First-principles data

BLYP predicts that Ba2Nb5O9 [P4/mmm, #123] (+1.5% biaxial strain parallel to (100)) has a N(E) within ~0.4 eV of EF of 0.216 states/eV per atom.
r²SCAN predicts that Ru3Pt5 [Cmmm, #65] has a V/N of 14.6 A^3/atom.
r2SCAN+SOC gives InAl2As2Sb [Cm, #8] a harmonic average of the effective mass of holes over crystal directions of 0.172 m_e.
r²SCAN predicts that Cd5Zn2Se3Te4 [R3m, #160] (under +1.12% shear between [1-100] and [11-20]) has an energy relative to the unstrained structure of 0.234 meV per atom and a stress in shear of 0.218 GPa.
optPBE-vdW predicts that Ru2CuAl [P4/mmm, #123] has an E_f of -0.12 eV per atom.
rVV10 gives C26H8F4N4S2 [P21/c] (at 1.5 GPa) a V/N of 10.6 A^3/atom. As measured, C26H8F4N4S2 (P21/c) at ambient pressure has a volume of 12.05 Å³/atom (298 K, diffraction).
SCAN predicts that TiPd2 [I4/mmm, #139] (under 10 GPa) has a N(E) within ~0.2 eV of EF of 0.622 states/eV per atom and a Fermi-surface average of vF of 3.498 10⁵ m/s.
WC predicts that Ca2CrO4 [I4/mmm, #139] has a total magnetic moment per atom of 0.28 μB/atom.
WC predicts that CrAs [I4_1md, #109] (remark: doubtful: it includes the strain energy of another functional's geometry) has an E_f of 0.07 eV per atom.
SOGGA predicts that Fe3Al4 [I4/mmm, #139] has a total magnetic moment per atom of 0.45 μB/atom.
MGGAC predicts that In4AlP4Sb [Imm2, #44] (under 2 GPa) has a CBM effective mass of 0.18 m_e.
r²SCAN gives CuV2Si2 [P4/mbm, #127] a V/N of 12.8 A^3/atom.
PET-OMat-S (machine-learned potential) gives Nb3HfSi2Sn2 [P-6m2] (remark: without LO-TO splitting) a maximum zone-center phonon frequency (no LO-TO splitting) of 421 cm⁻¹.
r2SCAN+rVV10 predicts that C6H18Si2Se [C2/c, #15] (remark: doubtful) has a harmonic average of the effective mass of holes over crystal directions of 6.213 m_e.
HSE06 predicts that MgYRh2Si2 [P-3m1, #164] has a wavenumber of the lowest-lying optical phonon at the Brillouin zone centre (negative if imaginary) of 129.8 cm⁻¹.
HSE06 predicts that Pd2CoNiSb8 [P-1, #2] (-0.75% biaxial strain parallel to (001)) has a calculated band-gap energy of 0.00 eV.
GGA-PBEsol gives SrTaSb2 [R-3m, #166] a N(E) within ~0.2 eV of EF of 0.661 states/eV per atom and a Fermi-surface average of vF of 3.567 10⁵ m/s.
r²SCAN gives LiSeO2F [P2_1/m, #11] a V/N of 13.6 A^3/atom.
HSE06 gives PbZn3Te4 [R3m, #160] a calculated minimum direct energy gap of 1.833 eV.
r²SCAN predicts that YNi4B [P6/mmm] (+1% biaxial strain in the (0001) plane) has a N(E) within ~0.4 eV of EF of 0.575 states/eV per atom, an energy relative to the unstrained structure of 2.301 meV per atom and an average in-plane stress (tensile positive) of 3.123 GPa.
GGA-PBEsol predicts that Tl2AgSb [Amm2, #38] (under 1 GPa) has a V/N of 26.9 A^3/atom.
r²SCAN gives IrAl8 [I4/mmm, #139] (under 5 GPa) a change in cell volume of -3.793 %.
LDA gives CH4N2Se [P-42_1m, #113] a CBM effective mass of 1.73 m_e.
r²SCAN gives CdGa4Sb4Se [Cm, #8] an E_f of -0.33 eV per atom.
HSE12s predicts that LiCuHgSiS4 [I-4, #82] has a V/N of 20.0 A^3/atom.
GGA-PBEsol gives PbTa5C3Ge3 [P3m1, #156] a V/N of 17.7 A^3/atom.
r²SCAN predicts that VPO5 [C2/c] (remark: doubtful: two programs disagree under PBEsol) has a V/N of 11.2 A^3/atom. In the lab, VPO5 (Pnma) shows a volume of 11.87 Å³/atom (diffraction).
HSE06 gives Al3GeN [Pm-3m, #221] (under 12 GPa) a V/N of 12.7 A^3/atom.
HSE06 gives Li2SnO3 [Cmc21] a calculated minimum direct energy gap of 3.764 eV.
TM predicts that Co8Cu [I4/mmm, #139] has a calculated band-gap energy of 0.00 eV.
HSE06 predicts that Ag3InSn2 [P6/mmm, #191] (remark: doubtful: it includes the strain energy of another functional's geometry) has an E_f of 0.08 eV per atom.
SevenNet-0 (machine-learned potential) predicts that Ni2Co3RuSi4 [Fmm2] has a maximum zone-centre vibrational frequency of the computational cell of 459.9 cm⁻¹ and a configurational energy (P2/m ordering taken as zero) of 4.734 meV per atom.